DFT results

At the HSE06 level, LaGdZn2As2O2 in P4mm shows a theoretical least direct gap of 1.53 eV.
According to r²SCAN+U, Ba2CoLa2O12W2 in No. 166 has a theoretical least direct gap of 2.62 eV and a theoretical band gap with spin-orbit coupling of 2.44 eV.
At the HSE06 level, CoO2 in No. 58 shows a theoretical least direct gap of 0.62 eV.
At the HSE06 level, MnPdRuO6 in C2/c shows a theoretical least direct gap of 1.66 eV.
At the HSE06 level, Ba4CuInS6 in P21/c shows a theoretical least direct gap of 2.49 eV and a theoretical band gap with spin-orbit coupling of 2.48 eV.
At the r²SCAN+rVV10 level, Br8Cs2Hg3 in No. 12 shows a theoretical least direct gap of 2.97 eV and a theoretical band gap with spin-orbit coupling of 2.81 eV.
At the HSE06 level, As2Se3 in No. 62 shows a theoretical least direct gap of 1.35 eV and a theoretical band gap with spin-orbit coupling of 1.26 eV. As measured, As2Se3 (amorphous) has an optical gap of 1.76 eV (300 K, liquid quenched). As measured, As2Se3 (phase not stated) has a smallest direct gap of 2.2 eV (single crystal, optical absorption and photoconduction).
According to r2SCAN, MgTiRhIn in F-43m has a theoretical least direct gap of 1.29 eV.
At the r²SCAN+rVV10 level, Cs2TaSBr5 in I4mm shows a theoretical least direct gap of 2.11 eV and a theoretical band gap with spin-orbit coupling of 1.97 eV.
At the HSE06 level, CsNiFeF6 in Imma shows a theoretical least direct gap of 3.52 eV.
At the r2SCAN level, Mg9Si5 in R-3c shows a theoretical least direct gap of 0.48 eV.
At the HSE06 level, Co3Mn5O16 in No. 8 shows a theoretical least direct gap of 2.56 eV.
At the HSE06 level, Tl2AgCuS2 in Ibam shows a theoretical least direct gap of 1.14 eV, a theoretical band gap with spin-orbit coupling of 0.82 eV and a theoretical least direct gap with spin-orbit coupling of 1.03 eV.
At the HSE06 level, AuBrCs2F8 in No. 71 shows a theoretical least direct gap of 4.25 eV, a theoretical band gap with spin-orbit coupling of 4.33 eV and a theoretical least direct gap with spin-orbit coupling of 4.33 eV.
According to HSE06, GeS4Sn2 in No. 8 has a theoretical least direct gap of 1.18 eV, a theoretical band gap with spin-orbit coupling of 0.87 eV and a theoretical least direct gap with spin-orbit coupling of 1.16 eV.
According to HSE06, GdPdBi in F-43m has a theoretical least direct gap of 0.50 eV. As measured, GdPdBi (F-43m) has a band gap of 0.07 eV (polycrystal, thermal activation of resistivity above room temperature).